DFT results

Q: What does hybrid DFT (HSE06) give for InAlF4 (C2/c)?
A: The theoretical smallest direct gap is 3.70 eV and the theoretical Eg (with SOC) is 3.18 eV.

Task: estimate the hybrid DFT (HSE06) result for Sr4SiTeSe (#62).
Answer: theoretical smallest direct gap 0.90 eV

Task: estimate the hybrid DFT (HSE06) result for La2Nb2O7Br2 (P42/m).
Answer: theoretical smallest direct gap 2.99 eV

Task: estimate the hybrid DFT (HSE06) result for Sr7Mg2Sb2Te6 (P-3m1).
Answer: theoretical smallest direct gap 2.51 eV and theoretical Eg (with SOC) 1.67 eV

Q: What does hybrid DFT (HSE06) give for CsCd2F5·2H2O (#71)?
A: The theoretical smallest direct gap is 5.82 eV.

Q: What does hybrid DFT (HSE06) give for pyrochlore Y2Pt2O7?
A: The theoretical smallest direct gap is 3.61 eV and the theoretical Eg (with SOC) is 3.08 eV.

Q: What does hybrid DFT (HSE06) give for SbSi6N7 (#159)?
A: The theoretical smallest direct gap is 3.56 eV, the theoretical Eg (with SOC) is 3.46 eV, the density ρ is 4.01 g/cm3 and the formation energy with respect to competing phases is 325 meV per atom.

Task: estimate the hybrid DFT (HSE06) result for Tl4ScIn3S8 (#9).
Answer: theoretical smallest direct gap 2.57 eV

Q: What does hybrid DFT (HSE06) give for Cu4SnSiTe6 (#1)?
A: The theoretical smallest direct gap is 0.65 eV and the theoretical Eg (with SOC) is 0.32 eV.

Task: estimate the hybrid DFT (HSE06) result for Na2Th8(CN2)5N8 (R-3m).
Answer: theoretical smallest direct gap 3.15 eV and theoretical Eg (with SOC) 2.78 eV

Task: estimate the hybrid DFT (HSE06) result for CuGa2O3(OH) (#14).
Answer: theoretical smallest direct gap 2.96 eV

Q: What does hybrid DFT (HSE06) give for PbMg2O4 (#227)?
A: The theoretical smallest direct gap is 2.12 eV and the theoretical Eg (with SOC) is 2.13 eV.

Task: estimate the hybrid DFT (HSE06) result for Sr3Ir2O7 (#13).
Answer: theoretical smallest direct gap 1.34 eV
Experimentally, Sr3Ir2O7 (I4/mmm) has a smallest direct gap of 0.3 eV (single crystal, 10 K, optical conductivity from ab-plane reflectivity).

Task: estimate the hybrid DFT (HSE06) result for AlCrV2O6 (#73).
Answer: theoretical smallest direct gap 2.79 eV and formation energy with respect to competing phases 33 meV per atom

Task: estimate the hybrid DFT (HSE06) result for Bi2Mo3O12 (Pbcn).
Answer: theoretical smallest direct gap 4.43 eV and theoretical Eg (with SOC) 3.60 eV
Measurements on Bi2Mo3O12 (P21/c) find a band gap of 2.88 eV.

Task: estimate the hybrid DFT (HSE06) result for GeSe2 (#43).
Answer: theoretical smallest direct gap 2.53 eV and theoretical Eg (with SOC) 2.43 eV
Measurements on GeSe2 (P21/c) find a band gap of 2.5 eV (crystalline). Measurements on GeSe2 (amorphous) find an optical gap of 2.1 eV (298 K).

Q: What does hybrid DFT (HSE06) give for Cu4Si5O12 (#82)?
A: The theoretical smallest direct gap is 4.01 eV, the density ρ is 1.95 g/cm3 and the formation energy with respect to competing phases is 51 meV per atom.

Q: What does hybrid DFT (HSE06) give for KBaLaSiO5 (#46)?
A: The theoretical smallest direct gap is 5.17 eV.

Task: estimate the hybrid DFT (HSE06) result for alpha-SrSiO3 (#15).
Answer: theoretical smallest direct gap 6.53 eV

Task: estimate the hybrid DFT (HSE06) result for ordered CdSe0.5S0.5 (#198).
Answer: theoretical smallest direct gap 1.11 eV and theoretical Eg (with SOC) 1.03 eV

Q: What does HSE06+D3 give for PbSnS2 (#14)?
A: The theoretical smallest direct gap is 1.43 eV, the theoretical Eg (with SOC) is 1.15 eV, the density ρ is 6.77 g/cm3 and the formation energy with respect to competing phases is 10 meV per atom.
Measurements on PbSnS2 (Pnma) find an optical gap of 1.05 eV. Measurements on PbSnS2 (teallite, Pnma) find a density of 6.567 g/cm³ (calculated from X-ray cell).

Task: estimate the hybrid DFT (HSE06) result for K3SbO (#1).
Answer: theoretical smallest direct gap 1.67 eV

Task: estimate the hybrid DFT (HSE06) result for WSeS (#58).
Answer: theoretical smallest direct gap 2.02 eV and theoretical Eg (with SOC) 1.63 eV
Measurements on WSeS (P3m1) find an optical gap of 1.9 eV (film, 1 layer, 0 K, photoluminescence). Measurements on WSeS (alloy, P63/mmc) find an optical gap of 1.77 eV (1 layer, micro-photoluminescence peak).

Q: What does hybrid DFT (HSE06) give for Mg3HfBe2B26 (#1)?
A: The theoretical smallest direct gap is 1.47 eV and the theoretical Eg (with SOC) is 1.22 eV.